First-principles data

At the PET-MAD-S 1.6 (machine-learned potential) level, In5PAs2Sb2 (space group R3m) shows a volume of 30.3 Å³/atom. At the r²SCAN level, GeBi3SbTe7 (space group P3m1) (remark: doubtful: it includes the strain energy of another functional's geometry) shows a formation energy of -0.18 eV/atom. According to r²SCAN, InN2Sc (space group Pmn21, No. 31) (+1.6% [001] uniaxial strain) has a hole mass (harmonic mean over directions) of 1.037 m_e, an energy relative to the unstrained cell of 0.950 meV/atom and a uniaxial stress, positive in tension of 1.314 GPa. According to GGA-PBE, wurtzite GeSi (space group P63mc, No. 186) has an energy relative to the I-4m2 structure of -282.0 meV/atom. According to GFN1-xTB (tight binding), GeSi11 (space group P3m1) has an elastic constant C33 of 158.8 GPa and an elastic constant C44 of 40.67 GPa. According to HSEsol, BaO3Ti (space group C2221, No. 20) (+2.4% (001) biaxial strain) has a calculated smallest direct gap of 3.455 eV. When unstrained BaO3Ti (tetragonal, P4mm) is measured, the smallest direct gap is 3.05 eV (single crystal, 298 K, from k^2 extrapolation, optical absorption edge). At the GW (G0W0 from PBE) level, AlNbO4 (space group P-4m2, No. 115) shows a calculated band gap of 3.38 eV. According to r²SCAN, ScAlO3 (space group R3c) (remark: doubtful) has a mean electron effective mass of 2.71 m_e. According to GGA-PBEsol, AsGaIn3Sb3 (space group Pmm2, No. 25) (+0.8% [010] uniaxial strain) has an energy relative to the unstrained cell of 0.283 meV/atom and a uniaxial stress, positive in tension of 0.386 GPa. At the SevenNet-0 (machine-learned potential) level, B2NP (space group R3m, No. 160) (+2% (0001) biaxial strain) shows an energy relative to the unstrained cell of 13.16 meV/atom and a mean in-plane stress, positive in tension of 11.38 GPa. According to GGA-PBEsol, AlN (under +3.38% shear between [1-100] and [0001]) (remark: without LO-TO splitting) has a highest zone-center phonon frequency of 716 cm-1. In experiments on AlN (F-43m), the highest zone-centre phonon is 646 cm⁻¹ (film, infrared spectroscopic ellipsometry). At the GGA-PBE level, CaPd2As2 (space group I4/mmm) (+1% biaxial strain in the (001) plane) (remark: without LO-TO splitting) shows a highest zone-center phonon frequency of 227 cm-1. According to PET-MAD-S 1.6 (machine-learned potential), a sheet of SrSnF2I2 has a mean in-plane Young's modulus of the sheet of 47.62 N/m. According to HSE06@PBE, Sb2S3 (space group Pnma) has a calculated band gap of 1.71 eV. Measurements on it find a band gap of 1.7 eV (orthorhombic, 300 K). At the r²SCAN level, BiHf2KO6 (space group Pmm2, No. 25) (+3% axial strain along [010] at fixed cross-section) shows a uniaxial stress, positive in tension of 7.083 GPa. According to PW91, NbO6Pb2Zr (space group P4/mmm, No. 123) (+2% [001] uniaxial strain) has a density of states within about 0.2 eV of the Fermi level of 0.335 states/eV per atom. At the rev-vdW-DF2 level, MoO6S (space group Pmn21, No. 31) (under 1.5 GPa pressure) shows a lattice constant a of 3.072 Å, a lattice constant b of 16.33 Å, a density of 3.595 g/cm³, a mean distance to the nearest neighbour of 1.637 Å, a shortest distance from Mo to its first shell of neighbours of 1.695 Å and a longest distance from Mo to its first shell of neighbours of 1.862 Å. According to rev-vdW-DF2, Ge4SSe2Te (space group Pm) (+3% uniaxial strain along [010]) has a lattice constant a of 4.342 Å, a lattice constant b of 4.036 Å, a lattice constant c of 11.07 Å, a density of 5.205 g/cm³, a mean distance to the nearest neighbour of 2.565 Å and a shortest distance from Ge to its first shell of neighbours of 2.419 Å. At the GGA-PBEsol level, HgSSeZn (space group P3m1, No. 156) (-2.4% (10-10) biaxial strain) shows a lattice constant c of 19.73 Å, a density of 6.686 g/cm³, a mean distance to the nearest neighbour of 2.436 Å, a shortest distance from Se to its first shell of neighbours of 2.421 Å, a longest distance from Se to its first shell of neighbours of 2.605 Å and a strain normal to the (10-10) plane of 2.731 %. At the GGA-PBE level, O6Pb2TiZr (space group P4/mmm, No. 123) shows a formation energy of -2.34 eV/atom. According to GGA-PBE, Bi2BrDyO4 (space group P4/mmm, No. 123) (in the unit cell of DyBi2O4Cl) has a mean distance to the nearest neighbour of 2.415 Å and a mean distance from the Br site to its 20 nearest neighbours of 3.644 Å. At the GGA-PBE level, α-PbO2-type O2Ti (+1.5% (100) biaxial strain) shows a longest distance from O to its first shell of neighbours of 2.142 Å and a strain normal to the (100) plane of -1.482 %. According to BLYP, Ge7Si5 (space group Cm, No. 8) has a volume of 23.9 Å³/atom. At the SCAN level, CrFeAs2 (space group Pmc21) shows a largest spin moment on one atom of 2.507 μB.